Computed values

According to DFT (PBEsol), tetragonal Ba<sub>2</sub>VNbO<sub>6</sub> (P4/mmm, No. 123) has a cell parameter a of 4.018 angstrom, a c-axis length of 8.028 angstrom, a density of 6.592 g/cm³ and a mean NN distance of 2.154 angstrom.
At the SevenNet-l3i5 (machine-learned potential) level, trigonal TiWC (P3m1, No. 156) shows a C<sub>44</sub> of 83.48 GPa, a Poisson's ratio (Hill) of 0.336, an isotropic aggregate V<sub>P</sub> of 5.619 km s⁻¹, a transverse elastic wave velocity in the polycrystal of 2.795 km s⁻¹ and a θ<sub>D</sub>^el of 401.0 K.
At the SevenNet-0 (machine-learned potential) level, orthorhombic CsPbF<sub>3</sub> (Amm2, No. 38) shows a ΔH<sub>f</sub> of -2.52 eV per atom.
According to PBE0@PBE, an isolated sheet of GeP (+0.5% in-plane biaxial strain) has an electron affinity χ of 3.40 eV.
At the DFT (PBE) level, FeB-type ZrSi ((010)-plane biaxial strain: -0.75%) shows a longest center-to-vertex distance in the Si coordination polyhedron of 2.907 angstrom and an ε<sub>⊥</sub> (normal to the (010) plane) of 0.575 %.
At the SCAN level, CsCl-type HfRu shows an atomic volume of 16.4 Å³ per atom. Measurements on it find a volume of 16.90 Å³/atom (diffraction).
At the vdW-DF-cx level, hexagonal ZrMoN<sub>2</sub> (P-6m2, No. 187) ((0001)-plane biaxial strain: -0.5%) shows a DOS within ~0.2 eV of E<sub>F</sub> of 0.380 states/eV per atom, a Fermi velocity averaged over the Fermi surface of 4.498 10⁵ m/s, an E(ε) − E(0) of 1.121 meV atom⁻¹ and a mean in-plane stress σ<sub>∥</sub> (positive = tensile) of -2.959 GPa.
According to DFT (PBEsol), TiAs (P63/mmc) (-1.5% uniaxial strain along [1-100], other dimensions held) has a DOS within ~0.2 eV of E<sub>F</sub> of 0.447 states/eV per atom.
At the PBE+D3(BJ) level, In2NP (P-4m2) (on the lattice of In2NAs) shows a lowest zone-centre optic mode frequency (negative when imaginary) of 83.58 cm^-1.
According to r2SCAN meta-GGA, an isolated sheet of ScTeCl (uniaxial ε = +1% along the shortest lattice translation) has an ionization potential (IP) of 7.24 eV.
At the DFT (PBEsol) level, Pt2PdNiSi4 (Pm) (+1.2% shear strain between [100] and [010]) shows a mean NN distance of 2.369 angstrom, a shortest Pt–X distance (X in the first shell) of 2.348 angstrom and a longest center-to-vertex distance in the Pt coordination polyhedron of 2.865 angstrom.
At the r2SCAN meta-GGA level, MgSnTa2O8 (Amm2) (+1% biaxial strain in the (010) plane) shows a directionally averaged hole effective mass (harmonic mean) of 1.502 m₀.